We ran HSE06 hybrid DFT on a freestanding sheet of h-boron nitride (2-layer-thick film) and found that its computed lowest direct band-gap energy E_dir is 6.144 eV. Measurements on BN (hexagonal layered, P63/mmc) find a smallest direct gap of 6.36 eV (film, 300 K, photocurrent excitation spectroscopy).

We ran r2SCAN+D4 on orthorhombic InAl2NP2 (100) in Imm2 (5.6 Å thick) and found that its computed lowest direct band-gap energy E_dir is 1.427 eV.

We ran HSE06 hybrid DFT on monoclinic InGa2P2Sb (010) in Cm (4.1 Å thick) and found that its computed lowest direct band-gap energy E_dir is 2.394 eV.

When a freestanding sheet of rhombohedral Sr2TeBr2 in R-3m (1-layer slab) is calculated with r2SCAN meta-GGA, the computed lowest direct band-gap energy E_dir is 3.843 eV.

We ran N12-SX on tetragonal MgHg4Se5 (100) in I-4m2 (4.3 Å thick) and found that its computed lowest direct band-gap energy E_dir is 1.992 eV.

When tetragonal lanthanum orthoantimonate in I41/a is calculated with optB88-vdW, the computed lowest direct band-gap energy E_dir is 2.967 eV.

We ran DFT (PBEsol) on a freestanding sheet of monoclinic scandium tantalate in P2/m (3-layer-thick film) and found that its computed lowest direct band-gap energy E_dir is 3.558 eV.

We ran HISS on In3Ga3SeTe5 in Cm and found that its computed lowest direct band-gap energy E_dir is 1.729 eV and its directionally averaged hole effective mass (harmonic mean) is 0.434 m_e.

When a freestanding sheet of monoclinic CdPSe2S in C2/m (2-layer-thick film) is calculated with HSE06+D3, the computed lowest direct band-gap energy E_dir is 2.868 eV and the directionally averaged hole effective mass (harmonic mean) is 0.553 m_e.

We ran LAK on Re2SSe2Te in P-1 and found that its computed lowest direct band-gap energy E_dir is 1.354 eV.

We ran r2SCAN+D3(BJ) on a freestanding sheet of monoclinic WSSe in Pm (4-layer-thick film) and found that its computed lowest direct band-gap energy E_dir is 1.563 eV. Experiment gives WSSe (alloy, P63/mmc) an optical gap of 1.77 eV (1 layer, micro-photoluminescence peak).

We ran HSE06 hybrid DFT on orthorhombic yttrium orthoaluminate (010) in Pmc21 (11.3 Å thick) and found that its computed lowest direct band-gap energy E_dir is 5.149 eV.